* Fe1 Ni1 Pt2 (Pmmm, no. 47), uniaxial [001] strain of +1.2%: GGA-PBE net magnetization 1.07 μ_B/atom
* Al2 Co1 Ni1 (P4mm, no. 99): GGA-PBEsol net magnetization 0.16 μ_B/atom
* Fe1 Ni1 (Pm$\bar{3}$m, no. 221): GGA-PBEsol net magnetization 1.68 μ_B/atom; vs lab value: Fe0.5Ni0.5 (alloy, Fm-3m): saturation moment per atom = 1.69 μB (experimental value quoted from Swartzendruber et al.)
* FeBrCl, sheet: GGA-PBEsol net magnetization 1.33 μ_B/atom
* Cr1 Fe3 O8 Zn2 (R$\bar{3}$m, no. 166): PBE+U net magnetization 0.14 μ_B/atom
* K2 Ni1 O2 (I4/mmm, no. 139), -2% isotropic strain within the (001) plane: PBE+U net magnetization 0.40 μ_B/atom
* Mo2 Nb1 S8 V1 (P$\bar{6}$m2, no. 187): PBE+D3(BJ) net magnetization 0.07 μ_B/atom
* Al1 O3 V1 (Pm$\bar{3}$m, no. 221): r²SCAN+rVV10 net magnetization 0.40 μ_B/atom
* Co1 Fe1 O6 Sr2 (Fm$\bar{3}$m, no. 225): r²SCAN net magnetization 0.60 μ_B/atom; vs lab value: SrFe0.5Co0.5O3 (alloy, Pm-3m): saturation moment per atom = 0.604 μB
* Co1 Ni3 Pd2 (Amm2, no. 38), -2.4% isotropic strain within the (001) plane: vdW-DF-cx net magnetization 0.73 μ_B/atom
* Co2 Cs2 O7 Zn4 (P4$_{2}$/mnm, no. 136): PBE+U net magnetization 0.00 μ_B/atom
* O8 Ti3 V1 (P$\bar{4}$m2, no. 115), at p = 2.5 GPa: LAK net magnetization 0.08 μ_B/atom
* rhombohedral CrBr$_{3}$: HSE net magnetization 0.75 μ_B/atom; vs lab value: saturation moment per atom = 0.75 μB (extrapolated to 0 K)
* Pb2FeTaO6 (P4/mmm), +0.8% biaxial strain in the (001) plane: GGA-PBEsol (remark: not the ground state) net magnetization 0.36 μ_B/atom
* Hf1 Nb1 O8 Ti2 (Cmm2, no. 35), +1.5% [100]/[001] shear strain: GGA-PBEsol net magnetization 0.07 μ_B/atom
* In2 O7 Os2 (Fd$\bar{3}$m, no. 227), at the lattice parameters of Bi$_{2}$Os$_{2}$O$_{7}$: SCAN net magnetization 0.36 μ_B/atom
* Co1 Fe1 Ir1 Pd1 (Pmmm, no. 47): BLYP net magnetization 1.17 μ_B/atom
* NiAs-type CrAs (P6$_{3}$/mmc, no. 194): rSCAN net magnetization 1.38 μ_B/atom; vs lab value: CrAs (zincblende, F-43m): saturation moment per atom = 1.5 μB (film, 300 K, epitaxial on GaAs(001), field in plane, SQUID magnetometry)
* Co1 Cr1 Ga1 Ru1 (P$\bar{4}$3m, no. 215): GGA-PBE net magnetization 0.52 μ_B/atom
* L12 PdFe$_{3}$: r²SCAN+rVV10 net magnetization 2.30 μ_B/atom
* K2CoZnF6 (P4/mmm): r²SCAN net magnetization 0.00 μ_B/atom
* Mn3Ni3GeP2 (P-6): GGA-PBEsol net magnetization 0.86 μ_B/atom
* CoFe2O4 (Fd-3m), at 5 GPa: GGA-PBEsol net magnetization 0.71 μ_B/atom; vs lab value: CoFe2O4 (spinel, Fd-3m) at ambient pressure: saturation moment per atom = 0.529 μB
* Al4 Co2 Mo1 W1 (Pmm2, no. 25), -1% isotropic strain within the (001) plane: GGA-PBE (remark: not the ground state) net magnetization 0.13 μ_B/atom
* Ni3O4 (I41/amd), on the lattice of Mn3O4: DFT-LDA (remark: doubtful: it relaxed to a cell whose proportions differ from the given one's by over 8%) net magnetization 0.01 μ_B/atom
* Ru2Co5Ge2Si2 (P3m1): WC net magnetization 0.20 μ_B/atom
* TiTa8AlC6 (P-6m2), -1% uniaxial strain along [11-20]: GGA-PBE (remark: doubtful: the cells may differ in a second way, such as a distortion that only some of them made, so their differences needn't come from the stated change) net magnetization 0.04 μ_B/atom
* BaSrRu2O6 (P4/mmm), -1.5% biaxial strain in the (100) plane: GGA-PBEsol (remark: doubtful) net magnetization 0.29 μ_B/atom
* Co3Ag3Sb2 (P4mm): r²SCAN net magnetization 0.60 μ_B/atom
* La2NiSnO6 (Fm-3m), at 10 GPa: r²SCAN+rVV10 net magnetization 0.20 μ_B/atom
* Au4 Ni3 (Cm, no. 8), FM state: WC net magnetization 0.17 μ_B/atom
* Co7 Pd6 Pt1 (P4/mmm, no. 123), at p = 16 GPa: GGA-PBEsol net magnetization 1.06 μ_B/atom